First-principles data

Compound; Symmetry; Case; Method; Remark; Result; measured
rhombohedral PdNi (11-20); R-3m, no. 166; 4.0 Å thick layer; DFT-PBE; -; net magnetic moment μ 0.59 Bohr magnetons per atom; -
rhombohedral ordered ZnS0.5Se0.5; R3m, no. 160; -; PW91; -; calculated minimum direct band gap 1.505 eV; -
2H-TaS2; -; 2D form, 4 ML; DFT (LDA); -; cleavage energy Ecl 0.28 J m-2; -
monoclinic In2GaAlAs4 (010); Cm, no. 8; 8.4 Å thick layer; DFT-PBE; -; calculated minimum direct band gap 1.077 eV; -
tetragonal BaSrBiCl (110); P4/mmm, no. 123; 13.2 Å thick layer; DFT-r2SCAN; -; surface energy γ 0.25 J m-2; -
rhombohedral InGaSSe; R3m, no. 160; 2D form, 4 ML; PBE+D3(BJ); -; "mean nearest-neighbor separation 2.508 Å; height difference Δz between the highest and lowest atoms 29.01 Å; mean interlayer distance 8.000 Å"; -
CoF2; P42/mnm; -; DFT-PBEsol; -; largest atomic spin magnetic moment 2.559 Bohr magnetons; ordered moment = 2.57 μB (for Co, at a low temperature)
alpha-ZrNBr; -; 2D form, 2 ML; DFT (LDA); -; hole effective mass (harmonic mean over directions) 0.479 mₑ; -
tetragonal W2Ge3; I4/mmm, no. 139; neutral Ge-on-W antisite defect (Ge_{W}), 25-site supercell; PW91; -; electronic density of states near the Fermi level (within about 0.4 eV) 0.524 states/eV per atom; -
rhombohedral ordered Sn0.5Ge0.25Si0.25; R3m, no. 160; -; PET-OMat-S (machine-learned potential); -; "elastic stiffness coefficient c44 23.73 GPa; Poisson's ratio from the Hill-averaged bulk and shear moduli 0.274; empirical Vickers hardness estimate 3.503 GPa; longitudinal wave speed cL in a polycrystal 3.923 km s⁻¹; transverse sound velocity vt of the polycrystalline aggregate 2.189 km s⁻¹; θD from elastic constants 236.2 K"; -
rutile TiO2 (100); P42/mnm, no. 136; 11.5 Å thick layer; DFT-PBEsol; -; ionisation energy 7.65 eV; TiO2 (P42/mnm): ionisation energy = 7.57 eV (single crystal, (001) face, UPS work function plus XPS valence-band edge)
monoclinic ordered Hf0.125Ti0.875Si; Pm, no. 6; -; PW91; -; electronic density of states near the Fermi level (within about 0.4 eV) 0.405 states/eV per atom; -
rhombohedral Li2TaNbO6 (11-20); R-3, no. 148; 5.2 Å thick layer; DFT-PBEsol; -; "mean nearest-neighbor separation 1.867 Å; separation of the film's two opposite outermost atomic planes 5.513 Å; minimum atomic pair distance r_min 1.776 Å"; -
CrB-type YGe; Cmcm; -; DFT-PBE; -; calculated energy band gap 0.00 eV; band gap = 0 eV (metallic, no gap)
monoclinic W2MoS3Se3; Cm, no. 8; 2D form, 2 ML; optB86b-vdW; doubtful; electron affinity χ 4.32 eV; -
orthorhombic ordered Ga0.25Al0.75As; Amm2, no. 38; neutral interstitial Ga (Ga_{i}), 64-atom supercell, elemental reference states; r²SCAN+D3(BJ); doubtful: it includes the strain energy of another functional's geometry; defect formation enthalpy ΔHf 3.08 eV; -
tetragonal ordered GaSb0.5P0.5; P-4m2, no. 115; -; DFT-PBE; -; volume 25.2 Å^3/atom; -
cubic MnPtSb; F-43m, no. 216; -; DFT-PBEsol; -; "electronic density of states near the Fermi level (within about 0.2 eV) 0.263 states/eV per atom; mean Fermi velocity ⟨vF⟩ 7.795 10⁵ m/s; spin polarization near EF 84.74 %; largest atomic spin magnetic moment 3.796 Bohr magnetons"; ordered moment = 4.02 μB (for Mn, the spin part alone, by x-ray magnetic circular dichroism)
GaS; R-3m; sheet, 2 layers; r²SCAN+D3(BJ); -; ionisation energy 6.18 eV; GaS (P63/mmc): ionisation energy = 6.5 eV (ultraviolet photoemission in ultrahigh vacuum)
monoclinic SiGeN2O; P21, no. 4; Sb-for-Ge substitution (Sb_{Ge}), site fraction 1/6; WC; -; "total spin magnetic moment of the cell 1 Bohr magnetons; largest atomic spin magnetic moment 0.179 Bohr magnetons"; -
zinc-blende ZnS; F-43m; (110) surface, 15.2 Å film; PET-MAD-S 1.6 (machine-learned potential); -; surface energy γ 0.55 J m-2; -
Al2SeS; R3m; sheet, 3 layers; optB88-vdW; doubtful; electron affinity χ 4.21 eV; -
InGaSeTe; Cm; sheet, 2 layers; DFT (LDA); -; calculated minimum direct band gap 0.900 eV; -
monoclinic MgCd2Hg3O6; Cm, no. 8; -; SevenNet-l3i5 (machine-learned potential); -; compression modulus 83 GPa; -
monoclinic CoNi6 (100); C2/m, no. 12; 9.9 Å thick layer; DFT-PBEsol; -; "electronic density of states near the Fermi level (within about 0.2 eV) 1.449 states/eV per atom; spin polarization near EF -75.95 %; largest atomic spin magnetic moment 1.727 Bohr magnetons"; -
rutile WO2 (001); -; 4.0 Å thick layer; DFT-PBEsol; -; WF 3.20 eV; WO2 (P21/c): work function = 4.95 eV
rhombohedral Sb2Se2Te; R3m, no. 160; -; HSE06@PBE; doubtful: the step to a band edge, which was taken from another method's bands, may not hold here; calculated energy band gap 0.21 eV; -
monoclinic In3Al2AsP4; Cm, no. 8; -; GFN1-xTB (tight binding); -; "transverse sound velocity vt of the polycrystalline aggregate 2.584 km s⁻¹; θD from elastic constants 298.4 K"; -
hexagonal AuZn; P63/mmc, no. 194; neutral vacant Au site (Va_{Au}), gold-rich, 32 atoms/cell; BLYP; doubtful: it includes the strain energy of another functional's geometry; defect formation enthalpy ΔHf -0.13 eV; -
trigonal ordered Mg0.5Cd0.5Te; P3m1, no. 156; neutral Mg-on-Cd antisite defect (Mg_{Cd}), 36-atom supercell, elemental reference states; MACE-MPA-0 (machine-learned potential); -; defect formation enthalpy ΔHf -0.81 eV; -
rhombohedral ordered Cs0.5K0.5Br; R-3m, no. 166; -; DFT-HSE06; -; calculated minimum direct band gap 5.266 eV; -
CuPt-ordered GaAlAs2; R3m; (11-20) surface, 6.1 Å film; HSE06@PBE; -; ionisation energy 5.56 eV; -